First-principles data

tetragonal NdPt2SiGe in I4mm, #107, +2.4% shear strain between [001] and [100] by DFT (PBEsol) -> spin polarization near the Fermi level 50.24 %, largest local magnetic moment (spin contribution) 3.035 Bohr magnetons, strain energy 1.584 meV per atom, shearing stress (τ) 1.373 GPa
orthorhombic AlB4P5 in Imm2, #44 by r2SCAN meta-GGA -> formation energy per atom -0.38 eV atom⁻¹
hexagonal HgSnSeTe in P6_3mc, #186, at 4.5 GPa by DFT-LDA -> mean atomic volume 27.1 Å^3/atom
hexagonal PtMo2Se2Te4 in P-6m2, #187, +2% biaxial strain in the (0001) plane by rev-vdW-DF2 -> density of states within about 0.2 eV of the Fermi energy 0.394 states/eV per atom, strain energy 7.217 meV per atom, average in-plane stress (σxx + σyy)/2 (tensile > 0) 2.339 GPa
ε-Fe3C, -2.25% biaxial strain in the (0001) plane by SCAN -> density of states within about 0.2 eV of the Fermi energy 0.558 states/eV per atom, spin polarization near the Fermi level -32.78 %, largest local magnetic moment (spin contribution) 2.289 Bohr magnetons
tetragonal Y5CoHg4 in P4/mmm, #123, at 1 GPa by DFT (PBEsol) -> net spin moment 0.05 μ_B/atom
tetragonal ordered Cd0.25Zn0.5Hg0.25Se in I-4, #82 by GLLB-SC -> average electron effective mass 0.07 m_0
rhombohedral CdCr2GeO6 in R3, #146 by HSE06 hybrid DFT -> largest local magnetic moment (spin contribution) 2.648 Bohr magnetons
low quartz (SiO2) by HLE17 -> calculated lowest direct band-gap energy E_dir 7.404 eV; vs experimental value: SiO2 (P42/mnm): optical gap 8.75 eV (single crystal, 290 K, optical absorption threshold)
hexagonal ordered BCl1.5I1.5 in P-6, #174, at 1 GPa by HSE06+D3 -> mean atomic volume 32.8 Å^3/atom
tetragonal NpCuPO in P4/nmm, #129, +0.8% uniaxial strain along [001] by DFT (PBEsol) -> mean atomic volume 14.0 Å^3/atom; vs experimental value: unstrained NpCuPO (P4/nmm): volume 14.57 Å³/atom (100 K, diffraction)
rhombohedral NbW6Al in R-3m, #166 by HSE06 hybrid DFT -> density of states within about 0.2 eV of the Fermi energy 0.453 states/eV per atom, modulus of rigidity (Hill average) 118.4 GPa, VRH Young's modulus 311.3 GPa, second-order elastic constant C11 460.9 GPa, second-order elastic constant C12 214.2 GPa, second-order elastic constant C13 171.1 GPa
trigonal Ti6Al2O in P-3m1, #164 by r2SCAN meta-GGA -> cell length a 5.783 Å, cell length c 4.678 Å, ρ_calc 4.378 g/cc, mean nearest-neighbour (NN) spacing 2.259 Å
hexagonal AlS in P6_3/mmc, #194 by r²SCAN+D3(BJ) -> mean atomic volume 21.6 Å^3/atom
orthorhombic Mo2CoAg in Pmm2, #25 by EAM (force field) -> mean atomic volume 15.9 Å^3/atom
rhombohedral SrMgS2O8 in R-3, #148 by SevenNet-l3i5 (machine-learned potential) (remark: without LO-TO splitting) -> highest phonon wavenumber at q = 0 (without LO–TO splitting) 1106 1/cm
monoclinic PtGe6S2Se5 in C2/m, #12 by HSE06 hybrid DFT -> calculated VBM–CBM gap 0.21 eV
monoclinic La8Sb3As2S3 in C2/m, #12, -0.5% uniaxial strain along [001] by r2SCAN meta-GGA -> mean atomic volume 30.3 Å^3/atom
Sr6IrO in P-31m by HSE06 hybrid DFT -> second-order elastic constant C33 61.17 GPa, second-order elastic constant C44 4.85 GPa, νH 0.326, polycrystalline longitudinal elastic wave velocity vl 2.626 km/s, transverse elastic wave velocity in the polycrystal 1.336 km/s, Debye temperature ΘD from the average sound velocity 129.8 K
tetragonal Co2Pt4AuCu in P4mm, #99, +1.5% biaxial strain in the (110) plane by PBEsol+DMFT -> max. long-lived d moment (PM state) 1.503 Bohr magnetons, largest unscreened (instantaneous) d-shell local moment 1.861 Bohr magnetons, QP mass enhancement 2.977
monoclinic HfTi2PdNi3P4 in Pm, #6, at 8 GPa by MS-B86bl -> density of states within about 0.4 eV of the Fermi energy 0.325 states/eV per atom
hexagonal Mn2RhN in P-6m2, #187 by SevenNet-0 (machine-learned potential) -> bulk modulus 309 GPa
tetragonal Na2TcFCl5 in I4mm, #107 by DFT (PBEsol) -> softest optical mode frequency at q = 0 (negative if unstable) -67.84 1/cm
tetragonal FeNiZn4Cd2 in P4/mmm, #123 by DFT (PBEsol) -> density of states within about 0.2 eV of the Fermi energy 0.503 states/eV per atom, spin polarization near the Fermi level -33.13 %, largest local magnetic moment (spin contribution) 2.229 Bohr magnetons
NpNi2Ge2 in P4/mmm, +1.5% uniaxial strain along [001], other dimensions held by DFT (PBEsol) -> density of states within about 0.4 eV of the Fermi energy 1.819 states/eV per atom, largest local magnetic moment (spin contribution) 3.608 Bohr magnetons
orthorhombic FeCoPtNi in Pmmm, #47 by PET-OMat-S (machine-learned potential) -> formation energy per atom -0.15 eV atom⁻¹
rhombohedral RbYBiH in R3m, #160, on the lattice of RbInBiH by DFT (PBEsol) -> second-order elastic constant C33 41.16 GPa, second-order elastic constant C44 12.18 GPa, νH 0.389, polycrystalline longitudinal elastic wave velocity vl 2.632 km/s, transverse elastic wave velocity in the polycrystal 1.121 km/s, Debye temperature ΘD from the average sound velocity 119.7 K
cubic Mn3Ga in Pm-3m, #221 by r2SCAN meta-GGA (remark: doubtful: the cell is unstable against strain in DFT) -> bulk modulus 107 GPa
SrOsFeO6 in P-31m by SOGGA11 (remark: not the ground state) -> density of states within about 0.4 eV of the Fermi energy 0.468 states/eV per atom, spin polarization near the Fermi level -17.79 %, largest local magnetic moment (spin contribution) 2.129 Bohr magnetons
cubic Fr2AgCl6 in Fm-3m, #225 by PET-MAD-S 1.6 (machine-learned potential) -> mean atomic volume 30.1 Å^3/atom
trigonal SnMo3Se6Te2 in P3m1, #156, at 4.5 GPa by mBEEF -> calculated VBM–CBM gap 0.00 eV
Hf2MnIr2NiAl2 in P-4m2 by HSE06 hybrid DFT -> formation energy per atom -0.71 eV atom⁻¹